At the MEAM (force field) level, zinc blende aluminum nitride (+2% isotropic strain within the (111) plane) shows a lowest q = 0 optical phonon frequency ν_opt (minus sign if imaginary) of 763.4 cm⁻¹.

At the r²SCAN level, K2PtBr4 [P4/mmm] (+2.4% biaxial strain in the (001) plane) shows a lowest q = 0 optical phonon frequency ν_opt (minus sign if imaginary) of 50.78 cm⁻¹.

According to PET-OMat-S (machine-learned potential), tetragonal LuPtGa2 [P4/mmm] has a lowest q = 0 optical phonon frequency ν_opt (minus sign if imaginary) of 60.69 cm⁻¹.

According to GGA-PBEsol, NaPb [P4/mmm] has a lowest q = 0 optical phonon frequency ν_opt (minus sign if imaginary) of 102.3 cm⁻¹.

At the PET-OMat-S (machine-learned potential) level, a sheet of CdTiCl6 (+0.8% biaxial strain in its plane) shows a lowest q = 0 optical phonon frequency ν_opt (minus sign if imaginary) of 34.29 cm⁻¹.

At the r²SCAN level, monoclinic hafnium diselenide [P2_1/c] (-1% isotropic strain within the (100) plane) shows a lowest q = 0 optical phonon frequency ν_opt (minus sign if imaginary) of 53.56 cm⁻¹.

According to GGA-PBE, cubic lithium bismuthide ((001) biaxial strain, ε∥ = +2.4%, ε⊥ = 0) has a lowest q = 0 optical phonon frequency ν_opt (minus sign if imaginary) of 138.6 cm⁻¹.

According to WC, Na2PdI6 [Fm-3m] has a lowest q = 0 optical phonon frequency ν_opt (minus sign if imaginary) of -49.56 cm⁻¹.

According to PBE+D3, gallium arsenide (+2% isotropic strain within the (110) plane) has a lowest q = 0 optical phonon frequency ν_opt (minus sign if imaginary) of 247.9 cm⁻¹.

At the PBE+D3(BJ) level, rhombohedral LiAlNCl [R3m] shows a lowest q = 0 optical phonon frequency ν_opt (minus sign if imaginary) of 82.72 cm⁻¹.

According to PBE+D3(BJ), tetragonal arsenic pentafluoride [I4/m] has a lowest q = 0 optical phonon frequency ν_opt (minus sign if imaginary) of -110.8 cm⁻¹, a direction-averaged optical dielectric constant of 2.156, an orientationally averaged refractive index in the long-wavelength limit of 1.468 and a ne − no of 0.091.

According to r²SCAN, alpha-BiB3O6 [C2] (-2.4% uniaxial strain along [001]) has a lowest q = 0 optical phonon frequency ν_opt (minus sign if imaginary) of 134.9 cm⁻¹, a direction-averaged optical dielectric constant of 3.354 and an orientationally averaged refractive index in the long-wavelength limit of 1.831. Experimentally, unstrained BiB3O6 (C2) has a refractive index of 1.7806 (at 589 nm, least principal value). Experimentally, unstrained BiB3O6 (monoclinic, C2) has an electronic permittivity of 2.9 (single crystal, along b, 300 K, polarized IR reflectivity).

According to PET-OMat-S (machine-learned potential), HfZr2VO8 [Pmm2] has a lowest q = 0 optical phonon frequency ν_opt (minus sign if imaginary) of -101.7 cm⁻¹.

According to MEAM (force field), L12 PdCu3 [Pm-3m] ((001) biaxial strain, ε∥ = +2%, ε⊥ = 0) has a lowest q = 0 optical phonon frequency ν_opt (minus sign if imaginary) of 109.6 cm⁻¹.

At the PBE+SOC level, tetragonal ordered Rb0.5Li0.5H [P4/mmm] shows a lowest q = 0 optical phonon frequency ν_opt (minus sign if imaginary) of -539.0 cm⁻¹.

According to PET-OMAD-S (machine-learned potential), cubic Ta4GeC3 [P-43m] (uniaxial [001] strain of +1.5%, laterally clamped) has a lowest q = 0 optical phonon frequency ν_opt (minus sign if imaginary) of -42.47 cm⁻¹.

At the LDA level, trigonal LiBTe2 [P3m1] shows a lowest q = 0 optical phonon frequency ν_opt (minus sign if imaginary) of 32.05 cm⁻¹.

At the r²SCAN level, tetragonal zinc tin antimonide [I-42d] (pressure: 2 GPa) shows a lowest q = 0 optical phonon frequency ν_opt (minus sign if imaginary) of 44.67 cm⁻¹.

According to PET-OMat-S (machine-learned potential), orthorhombic ordered TaAs0.5P0.5 [Imm2] has a lowest q = 0 optical phonon frequency ν_opt (minus sign if imaginary) of 127.7 cm⁻¹.

According to PET-MAD-S 1.6 (machine-learned potential), a nanosheet of ordered Sn0.5Ge0.5Te (remark: doubtful: it relaxed to a cell whose proportions differ from the given one's by over 8%) has a lowest q = 0 optical phonon frequency ν_opt (minus sign if imaginary) of 48.25 cm⁻¹.

At the GGA-PBE level, chalcopyrite silver aluminum telluride (+1.5% isotropic strain within the (001) plane) shows a lowest q = 0 optical phonon frequency ν_opt (minus sign if imaginary) of 31.19 cm⁻¹.

At the GFN1-xTB (tight binding) level, hexagonal rhodium [P6_3/mmc] shows a lowest q = 0 optical phonon frequency ν_opt (minus sign if imaginary) of 64.85 cm⁻¹.

At the MACE-MPA-0 (machine-learned potential) level, tetragonal Sr3Hf2NbO9 [P4/mmm] shows a lowest q = 0 optical phonon frequency ν_opt (minus sign if imaginary) of -38.36 cm⁻¹.

According to GGA-PBE, tetragonal ordered Ga0.5Al0.5Bi [P-4m2] has a lowest q = 0 optical phonon frequency ν_opt (minus sign if imaginary) of 34.68 cm⁻¹.

At the rigid-ion Morse (force field) level, wurtzite magnesium oxide [P6_3mc] (-2% isotropic strain within the (10-10) plane) shows a lowest q = 0 optical phonon frequency ν_opt (minus sign if imaginary) of 161.2 cm⁻¹.

According to SevenNet-l3i5 (machine-learned potential), AuCuSn8 [C222] has a lowest q = 0 optical phonon frequency ν_opt (minus sign if imaginary) of 28.54 cm⁻¹.

According to GGA-PBEsol, cubic MnRh2Lu [Fm-3m] has a lowest q = 0 optical phonon frequency ν_opt (minus sign if imaginary) of 151.4 cm⁻¹.

According to GGA-PBEsol, aluminum arsenide (-1.5% isotropic strain within the (110) plane) has a lowest q = 0 optical phonon frequency ν_opt (minus sign if imaginary) of 359.6 cm⁻¹ and a direction-averaged optical dielectric constant of 9.456. When unstrained AlAs (zincblende, F-43m) is measured, the electronic permittivity is 8.16.

According to SevenNet-l3i5 (machine-learned potential), monoclinic V2WCN2 [Pm] has a lowest q = 0 optical phonon frequency ν_opt (minus sign if imaginary) of -68.35 cm⁻¹.

According to GFN1-xTB (tight binding), rhombohedral V4NbN5 [R-3m] has a lowest q = 0 optical phonon frequency ν_opt (minus sign if imaginary) of 80.42 cm⁻¹.

At the Stillinger-Weber (force field) level, trigonal ordered ZnSe0.5Te0.5 [P3m1] (+2% isotropic strain within the (0001) plane) shows a lowest q = 0 optical phonon frequency ν_opt (minus sign if imaginary) of 75.84 cm⁻¹.

According to GGA-PBE, orthorhombic PbGeO4 [Cmmm] has a lowest q = 0 optical phonon frequency ν_opt (minus sign if imaginary) of 48.05 cm⁻¹.